DFT results

We ran SG4 on K2Cs2OAt2 [I4/mmm, tetragonal] (at the lattice parameters of Cs2Rb2OAt2) (remark: without LO-TO splitting) and found that its top zone-centre optical mode is 278 cm^-1.

When SnNaH [P2_1/m, monoclinic] is calculated with GGA-PBEsol (remark: without LO-TO splitting), the top zone-centre optical mode is 1377 cm^-1.

We ran MACE-MPA-0 (machine-learned potential) on CuPd2Fe [P4/mmm, tetragonal] (ε_[001] = +0.75%, uniaxial) (remark: without LO-TO splitting) and found that its top zone-centre optical mode is 225 cm^-1.

We ran SevenNet-l3i5 (machine-learned potential) on MoTaGe2Si2 [Amm2, orthorhombic] (remark: without LO-TO splitting) and found that its top zone-centre optical mode is 391 cm^-1.

We ran GGA-PBEsol on Ga7As4Sb3 [R3m] (remark: without LO-TO splitting) and found that its top zone-centre optical mode is 253 cm^-1.

When HgTe [F-43m] is calculated with GGA-PBEsol (remark: without LO-TO splitting), the top zone-centre optical mode is 109 cm^-1. Experiment gives HgTe (zinc blende, F-43m) a highest zone-centre phonon of 116 cm⁻¹ (film, 1.5 K, resonant Raman scattering).

When Cu5Ag [P4/mmm, tetragonal] (ε_[110] = +1.5%, uniaxial) is calculated with r²SCAN (remark: without LO-TO splitting), the top zone-centre optical mode is 246 cm^-1.

We ran SevenNet-l3i5+D3(BJ) (machine-learned potential) on BaSn2N2 [R-3m] (remark: without LO-TO splitting) and found that its top zone-centre optical mode is 418 cm^-1.

When Pd2Ba2SiGe5 [Amm2, orthorhombic] is calculated with SevenNet-0 (machine-learned potential) (remark: without LO-TO splitting), the top zone-centre optical mode is 296 cm^-1.

We ran vdW-DF3-opt2 on LiHTe [P2_1/m, monoclinic] (remark: without LO-TO splitting) and found that its top zone-centre optical mode is 1962 cm^-1.

We ran r2SCAN+D3(BJ) on PtSn2NbS8 [P2/m, monoclinic] (remark: without LO-TO splitting) and found that its top zone-centre optical mode is 338 cm^-1.

When Ti2ZrS5Se [P3m1, trigonal] is calculated with HSE06+D3(BJ) (remark: without LO-TO splitting), the top zone-centre optical mode is 405 cm^-1.

When Hg3CdMgTe5 [R3m, rhombohedral] is calculated with PET-OMat-S (machine-learned potential) (remark: without LO-TO splitting), the top zone-centre optical mode is 245 cm^-1.

When Bi2SrO4 [C2/m, monoclinic] (biaxially strained by +1.5% in the (100) plane, cell otherwise fixed) is calculated with rVV10 (remark: without LO-TO splitting), the top zone-centre optical mode is 627 cm^-1.

When rhombohedral BiBa2SbO6 is calculated with r²SCAN (remark: without LO-TO splitting), the top zone-centre optical mode is 685 cm^-1.

We ran HSE on Ti4Ni4In2BiSb [I-4] (remark: without LO-TO splitting) and found that its top zone-centre optical mode is 265 cm^-1.

We ran MACE-MPA-0 (machine-learned potential) on ReFeNb10 [I4/mmm, tetragonal] (remark: without LO-TO splitting) and found that its top zone-centre optical mode is 236 cm^-1.

When InRuSc2 [P4/mmm, tetragonal] (under 1.5 GPa) is calculated with HSE (remark: without LO-TO splitting), the top zone-centre optical mode is 315 cm^-1.

We ran GGA-PBEsol on LaNaTe2 [R-3m, rhombohedral] (remark: without LO-TO splitting) and found that its top zone-centre optical mode is 154 cm^-1.

When τ-MnAl [P4/mmm] (-2.4% biaxial strain in the (110) plane, other dimensions held) is calculated with HSE03 (remark: doubtful; without LO-TO splitting), the top zone-centre optical mode is 289 cm^-1.

We ran PET-OMat-S (machine-learned potential) on Bi2HgInAs2 [Pm, monoclinic] (at the lattice parameters of CdHgBi2As2) (remark: without LO-TO splitting) and found that its top zone-centre optical mode is 148 cm^-1.

We ran GGA-PBEsol on Al3GaIn2As6 [C222, orthorhombic] (remark: without LO-TO splitting) and found that its top zone-centre optical mode is 356 cm^-1.

We ran GGA-PBEsol on Ca2Au4ZnGaIn2 [C222] (remark: without LO-TO splitting) and found that its top zone-centre optical mode is 188 cm^-1.

When ordered Ge0.25Sn0.75 [I-42d, tetragonal] is calculated with GFN1-xTB (tight binding) (remark: without LO-TO splitting), the top zone-centre optical mode is 234 cm^-1.

When rhombohedral lanthanum aluminium oxide [R-3c, rhombohedral] (biaxially strained by -4.5% in the (0001) plane) is calculated with r²SCAN (remark: without LO-TO splitting), the top zone-centre optical mode is 780 cm^-1.

When InAl3P3Bi [P3m1, trigonal] is calculated with PET-OMat-S (machine-learned potential) (remark: without LO-TO splitting), the top zone-centre optical mode is 416 cm^-1.

When famatinite Cu3SbS4 [I-42m, tetragonal] (biaxially strained by +2.4% in the (100) plane) is calculated with optB88-vdW (remark: without LO-TO splitting), the top zone-centre optical mode is 282 cm^-1. Experimentally, Cu3SbS4 (I-42m) has a highest zone-centre phonon of 344 cm⁻¹ (film, Raman).

We ran PET-OMat-S (machine-learned potential) on NbW2HfSi4 [Pmm2, orthorhombic] (remark: without LO-TO splitting) and found that its top zone-centre optical mode is 404 cm^-1.

We ran GGA-PBEsol on MoPt2-type Ni2Cr (remark: without LO-TO splitting) and found that its top zone-centre optical mode is 288 cm^-1.

We ran EAM (force field) on Au2Pd3Zr [Cmmm, orthorhombic] (biaxially strained by +2% in the (001) plane) (remark: without LO-TO splitting) and found that its top zone-centre optical mode is 200 cm^-1.

When AlPt2La2 [Immm, orthorhombic] (at the lattice parameters of La2Ni2Al) is calculated with MACE-MPA-0 (machine-learned potential) (remark: without LO-TO splitting), the top zone-centre optical mode is 322 cm^-1.

We ran r²SCAN on MnNbRb2F6 [Fm-3m, cubic] (remark: without LO-TO splitting) and found that its top zone-centre optical mode is 501 cm^-1.